Ge3Si3N8 (space group R-3m), neutral Ge vacancy (4-fold site), 28-atom cell; r2SCAN+rVV10; calculated widest gap in the density of states around E_F: 2.562 eV; calculated E_LUMO − E_HOMO: 0.000 eV
WMo3S8 (space group Pmm2), Sc substituting for Mo (site 2 of 3), 1 in 6; PBE+D3(BJ) (remark: doubtful: the moment doesn't fit the electron count, so bands are partly filled on this k-mesh); calculated widest gap in the density of states around E_F: 0.273 eV; calculated E_LUMO − E_HOMO: 0.000 eV
ordered SnS0.5Se1.5 (space group P3m1, No. 156); HSE06; calculated widest gap in the density of states around E_F: 1.183 eV; calculated E_LUMO − E_HOMO: 1.183 eV
Mg2CdZn3Te6 (space group P3m1, No. 156); AM05; calculated widest gap in the density of states around E_F: 1.255 eV; calculated E_LUMO − E_HOMO: 1.255 eV
boron arsenide (BAs) (space group I-4m2, No. 119), O(i)^{×} defect, 32-atom simulation cell, -0.8% equibiaxial strain parallel to (001); PBE0; calculated widest gap in the density of states around E_F: 2.367 eV; calculated E_LUMO − E_HOMO: 2.367 eV [experiment: undoped BAs (cubic (zinc blende), F-43m): band gap 1.82 eV (single crystal, 300 K, UV-visible absorption)]
alpha-aluminium fluoride, Ga(Al) defect, 1 of 8 replaced; PBEsol; calculated widest gap in the density of states around E_F: 7.031 eV; calculated E_LUMO − E_HOMO: 7.031 eV [experiment: undoped AlF3 (R-3c): band gap 11.0 eV (approximate value)]
ordered Sn0.25Si0.75O2 (space group Cmmm, No. 65); HSE06@PBE; calculated widest gap in the density of states around E_F: 5.752 eV; calculated E_LUMO − E_HOMO: 5.752 eV
1T-HfS2 (space group P-3m1), I substituting for S, under -3% of biaxial strain in the (0001) plane, 1 in 18; PBE+D3(BJ); calculated widest gap in the density of states around E_F: 0.581 eV; calculated E_LUMO − E_HOMO: 0.000 eV [experiment: undoped HfS2 (1T, CdI2-type, P-3m1): band gap 1.99 eV (300 K, optical absorption)]